Calculated properties

Compound  Symmetry  Case  measured  Functional  Result
KScO<sub>2</sub>  P6<sub>3</sub>/mmc  -  -  r²SCAN  cell parameter a 3.211 Å; length of lattice vector c 12.21 Å
ScTiNi  P-62m  Mg at the Sc position (Mg<sub>Sc</sub>), 1 in every 9 substituted  -  r²SCAN  cell parameter a 6.311 Å; length of lattice vector c 4.346 Å; avg. dopant–NN distance (15 neighbors) 3.055 Å; relative variation of the volume per atom -0.642 %
VZn3Ga3  R-3m  Ni substituting for Zn, 1 in 12  -  r²SCAN  cell parameter a 5.262 Å; length of lattice vector c 13.51 Å; avg. dopant–NN distance (10 neighbors) 2.595 Å; relative variation of the volume per atom -0.722 %
K<sub>2</sub>AuBi  Cmcm  Ge at the Bi position (Ge<sub>Bi</sub>), 1 in every 8 substituted  -  HSE06  cell parameter a 10.64 Å; cell parameter along the b axis 8.001 Å; length of lattice vector c 6.728 Å; avg. dopant–NN distance (2 neighbors) 2.492 Å; relative variation of the volume per atom -1.225 %
Ca<sub>2</sub>Mg<sub>2</sub>CuP<sub>3</sub>  P6<sub>3</sub>/mmc  -  -  r²SCAN  cell parameter a 4.142 Å; length of lattice vector c 21.79 Å
Rb<sub>3</sub>AuSn<sub>4</sub>  Pmmn  Ag at the Au position (Ag<sub>Au</sub>), 1 in every 4 substituted  -  r²SCAN  cell parameter a 7.264 Å; cell parameter along the b axis 13.20 Å; length of lattice vector c 6.639 Å; avg. dopant–NN distance (4 neighbors) 2.832 Å; relative variation of the volume per atom 0.223 %
γ-PbGe<sub>4</sub>O<sub>9</sub>  -  -  a = 7.328, b = 11.447 Å (diffraction structure determination, on the paper's own axes)  r²SCAN  cell parameter a 7.365 Å; cell parameter along the b axis 11.50 Å; length of lattice vector c 4.662 Å
double perovskite MgLa<sub>2</sub>GeO<sub>6</sub>  -  Eu at the La position (Eu<sub>La</sub>), 1 in every 6 substituted  -  GGA-PBEsol  cell parameter a 5.500 Å; length of lattice vector c 13.22 Å; avg. dopant–NN distance (3 neighbors) 2.341 Å; relative variation of the volume per atom -0.678 %
alpha-Mg<sub>3</sub>N<sub>2</sub>  -  Sr at the Mg position (Sr<sub>Mg</sub>), 1 in every 24 substituted  -  r²SCAN  cell parameter a 10.04 Å; avg. dopant–NN distance (4 neighbors) 2.417 Å; relative variation of the volume per atom 3.175 %
LaIrRhAs<sub>2</sub>  Cmme  Si at the As position (Si<sub>As</sub>) (4-fold site), 1 in every 12 substituted  -  r²SCAN  cell parameter a 6.126 Å; cell parameter along the b axis 6.148 Å; length of lattice vector c 9.896 Å; avg. dopant–NN distance (4 neighbors) 2.415 Å; relative variation of the volume per atom -0.587 %
Nb3Rh  Pm-3n  Au substituting for Rh, 25% Au  -  r²SCAN  cell parameter a 5.166 Å; avg. dopant–NN distance (12 neighbors) 2.922 Å; relative variation of the volume per atom 1.065 %
CsHg  P-1  -  -  r²SCAN  cell parameter a 7.294 Å; cell parameter along the b axis 7.598 Å; length of lattice vector c 7.688 Å
inverse Heusler Fe<sub>2</sub>CoAl  -  Si at the Al position (Si<sub>Al</sub>), 1 in every 8 substituted  -  GGA-PBEsol  cell parameter a 5.612 Å; avg. dopant–NN distance (8 neighbors) 2.382 Å; relative variation of the volume per atom -0.816 %
MgZn4O5  R3m  -  -  r²SCAN  cell parameter a 3.226 Å; length of lattice vector c 39.44 Å
zinc-blende AlAs  F-43m  -  a = 5.661 Å (zincblende, 298 K)  r²SCAN  cell parameter a 5.678 Å
Mg<sub>3</sub>IrGa<sub>3</sub>Ge<sub>2</sub>  P31m  Al at the Ge position (Al<sub>Ge</sub>), 1 in every 6 substituted  -  r²SCAN  cell parameter a 6.872 Å; length of lattice vector c 3.869 Å; avg. dopant–NN distance (9 neighbors) 2.832 Å; relative variation of the volume per atom 0.698 %